DFT results

Calculations on Co21Mn2B6 (No. 225) with MACE-MPA-0 (machine-learned potential) yield a mean atomic volume of 9.8 A^3/atom.

With MACE-MPA-0 (machine-learned potential), we obtain for AlB3N2As2 (No. 160) a mean atomic volume of 11.2 A^3/atom.

Calculations on AlGaP2 (No. 115) (-1.5% uniaxial strain along [100]) with PBE+D3(BJ) yield a mean atomic volume of 20.2 A^3/atom.

With MACE-MPA-0 (machine-learned potential), we obtain for RuCoNiSi6 (P3m1) (at 3 GPa) a mean atomic volume of 13.6 A^3/atom.

Calculations on Ga2AlAs2Sb (P3m1) (+1.5% uniaxial strain along [11-20]) with DFT (r2SCAN) yield a mean atomic volume of 25.0 A^3/atom.

Calculations on MnSnTa2O8 (C2/m) (spins alternating (010) planes) with vdW-DF-cx yield a mean atomic volume of 14.0 A^3/atom.

With DFT (PBEsol), we obtain for cubic calcium titanium trioxide (No. 221) a mean atomic volume of 11.3 A^3/atom. In experiments on CaTiO3 (Pnma), the volume is 11.18 Å³/atom (diffraction).

With PET-OMat-S (machine-learned potential), we obtain for ScAlO3 (C2/m) (+4.5% biaxial strain in the (001) plane) a mean atomic volume of 12.3 A^3/atom. Measurements on unstrained ScAlO3 (Pnma) find a volume of 9.30 Å³/atom (293 K, diffraction).

With DFT (PBEsol), we obtain for InGaSbAs (P3m1) a mean atomic volume of 28.5 A^3/atom.

With PET-OMat-S+D3(BJ) (machine-learned potential), we obtain for MoSeTe (No. 187) a mean atomic volume of 21.8 A^3/atom.

With DFT (r2SCAN), we obtain for RuBiO3 (No. 161) (+3% biaxial strain in the (0001) plane) a mean atomic volume of 12.4 A^3/atom.

With MACE-MPA-0 (machine-learned potential), we obtain for Hg2SbBr (No. 156) a mean atomic volume of 32.3 A^3/atom.

Calculations on VCdAgO4 (No. 62) (-1.2% uniaxial strain along [001]) with DFT (PBE) yield a mean atomic volume of 13.9 A^3/atom. Experiment gives unstrained VCdAgO4 (Pnma) a volume of 13.29 Å³/atom (diffraction).

Calculations on CuPt-ordered AlGaAs2 (No. 160) with DFT (PBE) yield a mean atomic volume of 23.6 A^3/atom.

With PET-OMAD-S (machine-learned potential), we obtain for GaBAs2 (No. 160) (-1.5% biaxial strain in the (0001) plane) a mean atomic volume of 17.5 A^3/atom.

Calculations on ScYSi2O7 (No. 5) with DFT (PBEsol) yield a mean atomic volume of 12.1 A^3/atom.